Computed values

Task: estimate the HSE03 result for a Si dopant on a Ga site (Si_Ga) (site 3 of 4) in Ga4AlN2P3 in R3m (1 out of 12).
Answer: density of states within about 0.4 eV of the Fermi level 0.097 states/eV per atom

Task: estimate the optB88-vdW result for Co2NiCuAl4 in Pmm2.
Answer: density of states within about 0.4 eV of the Fermi level 0.410 states/eV per atom

Q: What does r²SCAN give for a Sn dopant on a Si site (Sn_Si) (site 2 of 2) in Ca2AgSi3 in Fmmm (1 out of 12)?
A: The density of states within about 0.4 eV of the Fermi level is 0.200 states/eV per atom.

Task: estimate the HSE06 result for the neutral P vacancy (V_P) (site 1 of 6) in In3Al5P6Sb2 in Cm (periodic cell with 48 atoms).
Answer: density of states within about 0.4 eV of the Fermi level 0.076 states/eV per atom

Task: estimate the HSE06 result for Ti7RhAl4C4 in Aem2 (far configuration).
Answer: density of states within about 0.4 eV of the Fermi level 0.387 states/eV per atom

Q: What does HSE06 give for a Sn dopant on a Ti site (Sn_Ti) in AlB2-type titanium diboride (1 out of 8)?
A: The density of states within about 0.4 eV of the Fermi level is 0.138 states/eV per atom.

Q: What does HISS give for a neutral In vacancy (site 1 of 3) in In5AlAs6 in P-1 (36-atom cell)?
A: The density of states within about 0.4 eV of the Fermi level is 0.270 states/eV per atom.

Task: estimate the r²SCAN result for a W dopant on a Cr site (W_Cr) in CrCo3 in Pm-3m (1 out of 8).
Answer: density of states within about 0.4 eV of the Fermi level 1.144 states/eV per atom, spin polarisation near the Fermi level -8.27 % and largest spin moment on one atom 1.516 μB

Task: estimate the r2SCAN-L result for the neutral Ge vacancy (V_Ge) in HfTiGe in P4/nmm (periodic cell with 24 atoms).
Answer: density of states within about 0.4 eV of the Fermi level 0.863 states/eV per atom

Task: estimate the PBEsol result for CoF2 in Pa-3 (remark: not the ground state).
Answer: density of states within about 0.4 eV of the Fermi level 1.155 states/eV per atom, spin polarisation near the Fermi level -99.67 % and largest spin moment on one atom 2.628 μB
In the lab, CoF2 (rutile, P42/mnm) shows an ordered moment of 2.57 μB (powder, for Co, neutron diffraction).

Task: estimate the r²SCAN result for a neutral Ni-on-Mn antisite (14-fold site) in Mn4Co5Ni in P4/mmm (40-atom cell).
Answer: density of states within about 0.4 eV of the Fermi level 0.843 states/eV per atom, spin polarisation near the Fermi level -0.12 %, net spin moment of the cell 80.74 μB and largest spin moment on one atom 3.321 μB

Task: estimate the HSE06 result for a neutral F vacancy (2-fold site) in K2NaCdF6 in I4/m (30-atom cell) (remark: doubtful: the average over energy may be far from the value at the Fermi level itself, and can even change the other way).
Answer: density of states within about 0.4 eV of the Fermi level 0.433 states/eV per atom

Task: estimate the HISS result for TaCo3 in P63/mmc (remark: doubtful: the cells may be in different spin or electronic states, so their differences needn't come from the stated change).
Answer: density of states within about 0.4 eV of the Fermi level 0.430 states/eV per atom

Task: estimate the optB88-vdW result for a neutral O interstitial in MnCoNi6 in C2/m (32-atom cell).
Answer: density of states within about 0.4 eV of the Fermi level 1.325 states/eV per atom, spin polarisation near the Fermi level -36.30 %, net spin moment of the cell 32.51 μB and largest spin moment on one atom 3.003 μB

Q: What does r2SCAN-L give for NbPdSi in Pnma?
A: The density of states within about 0.4 eV of the Fermi level is 0.562 states/eV per atom.

Q: What does r²SCAN give for MnAuCu6 in P-6m2 (remark: not the ground state)?
A: The density of states within about 0.4 eV of the Fermi level is 0.353 states/eV per atom, the spin polarisation near the Fermi level is -9.97 % and the largest spin moment on one atom is 4.154 μB.

Task: estimate the r²SCAN result for a neutral Hf vacancy (site 3 of 3) in Hf3TaS7Se in P3m1 (36-atom cell).
Answer: density of states within about 0.4 eV of the Fermi level 0.289 states/eV per atom

Task: estimate the r²SCAN result for Pd3Ag in Cmmm.
Answer: density of states within about 0.4 eV of the Fermi level 1.023 states/eV per atom

Task: estimate the LDA result for CaZnSn in F-43m.
Answer: density of states within about 0.4 eV of the Fermi level 0.141 states/eV per atom

Task: estimate the rVV10 result for a Fe dopant on a Ru site (Fe_Ru) in ruthenium(III) iodide in P63/mcm (1 out of 6).
Answer: density of states within about 0.4 eV of the Fermi level 0.940 states/eV per atom, spin polarisation near the Fermi level 1.33 %, net spin moment of the cell 2.243 μB and largest spin moment on one atom 3.233 μB

Task: estimate the WC result for Ba3Fe2O8 in R-3m (remark: doubtful: the average over energy may be far from the value at the Fermi level itself, and can even change the other way).
Answer: density of states within about 0.4 eV of the Fermi level 0.617 states/eV per atom

Q: What does r2SCAN+rVV10 give for the neutral Au vacancy (V_Au) (next to 6 Ag, 3 Au and 3 Sn) in Au3Ag4Sn2 in C2/m (periodic cell with 36 atoms)?
A: The density of states within about 0.4 eV of the Fermi level is 0.302 states/eV per atom.

Q: What does PBEsol give for Sr4PdZn3 in Pmm2?
A: The density of states within about 0.4 eV of the Fermi level is 0.684 states/eV per atom.

Q: What does HSE06 give for Hf3CoGe2 in Pnma?
A: The density of states within about 0.4 eV of the Fermi level is 0.422 states/eV per atom.

Task: estimate the PBEsol result for Cu substituting for Ni in Y3Pt2Ni in P4/mmm (11.1% Cu) (remark: doubtful: the k-mesh, or the interpolation on it, may be too coarse).
Answer: density of states within about 0.4 eV of the Fermi level 0.587 states/eV per atom

Q: What does PBEsol give for Ru2PtAl3 in Cmmm?
A: The density of states within about 0.4 eV of the Fermi level is 0.367 states/eV per atom.

Q: What does r²SCAN give for a Mo dopant on a Ti site (Mo_Ti) in cubic Laves phase TiCr2 (1 out of 8)?
A: The density of states within about 0.4 eV of the Fermi level is 0.591 states/eV per atom.

Task: estimate the HSE06 result for Ti2MnFePt2Al2 in P-4m2.
Answer: density of states within about 0.4 eV of the Fermi level 0.149 states/eV per atom, spin polarisation near the Fermi level 47.93 % and largest spin moment on one atom 1.957 μB

Task: estimate the HSE06 result for a neutral Nb antisite on the Ta site (Nb_Ta) (site 1 of 2) in Ta2NbWSi8 in P2/m (periodic cell with 24 atoms).
Answer: density of states within about 0.4 eV of the Fermi level 0.215 states/eV per atom

Q: What does PBEsol give for tungsten dioxide in Pbcn?
A: The density of states within about 0.4 eV of the Fermi level is 0.317 states/eV per atom.

Task: estimate the BLYP result for a Ni dopant on a vanadium site (Ni_V) in Ti2VCN2 in I4/mmm (1 out of 5).
Answer: density of states within about 0.4 eV of the Fermi level 0.431 states/eV per atom

Task: estimate the SCAN+rVV10 result for a Pb dopant on an In site (Pb_In) (site 1 of 2) in Sc12In3Sn in P4/mmm (1 out of 6) (remark: doubtful: the average over energy may be far from the value at the Fermi level itself, and can even change the other way).
Answer: density of states within about 0.4 eV of the Fermi level 1.489 states/eV per atom